First-principles data

With r2SCAN meta-GGA, we obtain for the (010) surface of BaRhAs2 [No. 63] (remark: on the second side of (010), O next to Ba and Rh, H to As) an energy of H2O's fragments side by side in r2SCAN of -1.31 eV.
With RPBE, we obtain for the (0001) surface of Fe2Si [No. 164] an adsorption energy of N by RPBE of -0.16 eV.
With r2SCANh, we obtain for Sr24TaW7O48 [No. 2] a calculated band gap of 0.74 eV.
With r2SCAN+rVV10, we obtain for CuZn2AlS4 [No. 121] a formation energy of -0.97 eV per atom.
With the study of adsorption in the RPA (on RPBE's orbitals and r2SCAN's structures), we obtain for the (001) surface of InTaO3 [No. 12] (sites: 1) an adsorption energy of H in the RPA of 0.82 eV.
With r2SCAN+rVV10, we obtain for LaNi4Bi12 [No. 204] a shear modulus of 21 GPa and a Young's modulus of 59 GPa.
Calculations on the (321) surface of Mo5Cr4 [No. 139] (ISPIN = 1) with DFT-LDA yield a work function of 4.35 eV.
With r2SCAN meta-GGA, we obtain for Ta2Ga [No. 136] a density of 14.29 g/cm³, an energy above competing phases of 32 meV/atom, a cohesive energy of 6.53 eV/atom and a states at Fermi level of 0.47 per eV per atom.
Calculations on the (100) surface of modified-fluorite RuO2 with r2SCAN meta-GGA yield a work function of 5.21 eV. As measured, RuO2 (P42/mnm) has a work function of 5 eV.
With r2SCAN meta-GGA, we obtain for CsFe2S3 [No. 63] a bulk modulus of 17 GPa.
Calculations on the (10-12) surface of PtCd2In [No. 194] with RPBE yield a surface energy of 0.56 J/m².
With r2SCAN meta-GGA, we obtain for the (10-10) surface of TaRu3 [P63/mmc] a surface energy of 2.51 J/m².
With HSE06 hybrid DFT, we obtain for tetragonal Sr2ZnMoO6 a calculated least direct gap of 3.82 eV and a calculated band gap with spin-orbit coupling of 3.61 eV. As measured, it has a band gap of 2.7 eV (powder, diffuse reflectance).
Calculations on the (10-14) surface of HfZrCN [No. 160] (sites: 1) with RPA, on RPBE's structures yield an adsorption energy of H in the RPA of 0.30 eV.
Calculations on RbCuHfS3 [Cmcm] with r2SCAN meta-GGA yield an electrons' distance to the next band at their edge of 0.14 eV, a holes' least distance to the next band, among the states near their edge of 0.31 eV, a hole mass in the lightest direction of 0.33 mₑ, a hole mass in the heaviest direction of 31.01 mₑ, a distance from the holes' edge to the other spin's of 0.00 eV and a holes' distance to the next band at their edge of 0.37 eV.
Calculations on BiZnVO5 [No. 14] with r2SCAN+U yield a bulk modulus of 73 GPa.
Calculations on Hg8Cd15PdSe16S8 [P1] with r2SCAN+rVV10 yield a shear modulus of 13 GPa and a Young's modulus of 37 GPa.
With r2SCAN meta-GGA, we obtain for the (010) surface of Ba7Sr8NiO16 [C2/m] a surface energy of 0.87 J/m².
With derived from HSE06, and from the study of self-trapping (r2SCAN, with the carrier's self-interaction removed), with any spin-orbit correction, we obtain for Rb2GeS3 [C2/m] a calculated band gap, with any spin-orbit shift, less the depth of the self-trapped hole's level of 2.09 eV.
Calculations on TcNi2 [No. 71] with r2SCAN meta-GGA yield an adsorption energy of H by r2SCAN of -0.71 eV, an adsorption energy of O by r2SCAN of -0.56 eV and an adsorption energy of H less that of O by r2SCAN of -0.14 eV.
Calculations on PtB [No. 166] with DFT (PBEsol) yield a bulk modulus of 219 GPa.
With r2SCAN+U+rVV10, we obtain for the (001) surface of Ga2VO4 [No. 74] a surface energy of 1.27 J/m².
Calculations on SrCaNi [No. 11] with r2SCAN+rVV10 yield a formation energy of -0.02 eV per atom.
Calculations on Sc3SnN2 [P63/mmc] with r2SCAN+rVV10 yield a shear modulus of 102 GPa and a Young's modulus of 246 GPa.